[BEEF-vdW] Ga₄Pb₄GeS₁₂ (P-42₁c, no. 114): calculated smallest valence-to-conduction band separation at the same k-point = 2.54 eV; vs experimental value: band gap = 2.35 eV (optical spectrum)
[MS2] Cd₂SrSb₂ (P-3m1, no. 164): lattice parameter along the a axis = 4.713 angstrom, c = 7.822 angstrom; vs experimental value: a = 4.709, c = 7.822 Å (diffraction)
[r²SCAN] CrB-type NbB: enthalpy of formation = -0.85 eV/atom
[r²SCAN] double perovskite WCoBa₂O₆: magnetization M = 0.30 μB/atom; vs experimental value: saturation moment per atom = 0.21 μB (in a saturating field, 1.6 K, pulsed-field magnetization)
[B3LYP] vulcanite CuTe (remark: it relaxed far from the starting structure): enthalpy of formation = -0.09 eV/atom; vs experimental value: formation enthalpy = -23.5 kJ/mol (give or take 0.016, at 298 K, from the electromotive force of cells)
[revPBE] CsCl-type CsBr (Pm-3m): calculated band gap Eg = 4.18 eV; vs experimental value: band gap = 7.3 eV
[r2SCAN+rVV10] Rh₃Nb (Pm-3m, no. 221): enthalpy of formation = -0.58 eV/atom
[HSEsol] mullite-type Mn₂BiO₅: atomic volume = 11.2 Å^3/atom; vs experimental value: volume = 11.59 Å³/atom (diffraction)
[HSE] BaY2CuO5 (Pnma): lattice parameter along the a axis = 12.139 angstrom, unit cell dimension b = 5.648 angstrom, c = 7.156 angstrom; vs experimental value: a = 12.181, b = 5.658, c = 7.132 Å (diffraction, on the paper's own axes)
[optB86b-vdW] rock-salt EuSe: atomic volume = 27.5 Å^3/atom; vs experimental value: volume = 29.66 Å³/atom (diffraction)
[GGA-PBE] Heusler MnCo₂Si (Fm-3m, no. 225): lattice parameter along the a axis = 5.628 angstrom; vs experimental value: a = 5.65 Å (polycrystal, X-ray diffraction)
[r2SCAN+U] FeSb2O4 (P42/mbc): calculated smallest valence-to-conduction band separation at the same k-point = 1.60 eV